Computed values

## AgZnPS2O2 in C2
GW (G0W0@r²SCAN) results
calculated min. direct gap: 4.546 eV

## Lu2NO in P4/mmm
DFT (PBEsol) results
calculated VBM–CBM gap: 0.00 eV

## tetragonal YC2 in I4/mmm, +1% uniaxial strain along [110]
PBEsol+SOC results
volume per atom: 13.6 Å³ per atom
lab value: unstrained YC2 (I4/mmm): volume 13.95 Å³/atom (diffraction)

## zirconium palladium indium phosphide (Zr2Pd2InP) in I-42d
DFT-LDA results
volume per atom: 18.8 Å³ per atom

## Ba-Ag-In-Al compound Ba2AgIn4Al3 in P-4m2
DFT (PBEsol) results
calculated VBM–CBM gap: 0.00 eV

## Ca-Co-Au compound Ca2CoAu3 in C2/m
DFT (PBEsol) results
remark: doubtful
b-axis lattice constant: 5.520 Å
lattice angle β of the conventional cell: 122.9 degrees

## Hf-Ta-Ni compound Hf3TaNi4 in P4/mmm
RPA@PBEsol results
remark: doubtful: it includes the strain energy of another functional's geometry
heat of formation: -0.31 eV/atom

## Ga4TeSe3 in Cm
HSE06+D3(BJ) results
calculated min. direct gap: 1.540 eV

## CaLaSeS in P4mm
r2SCAN meta-GGA results
volume per atom: 26.0 Å³ per atom

## InF3 (indium fluoride) in R-3c, on the lattice of IrF3
DFT (PBEsol) results
me*: 0.46 m0

## C5H4N2O3S2 in P-1, at 1 GPa
HSE06+D3 results
volume per atom: 10.5 Å³ per atom
lab value: C5H4N2O3S2 (P-1) at ambient pressure: volume 11.38 Å³/atom (293 K, diffraction)

## Cu-Sn-Bi compound CuSnBi in I4mm
r²SCAN+SOC results
electronic DOS in a window of about ±0.2 eV centered on the Fermi energy: 0.369 states/eV per atom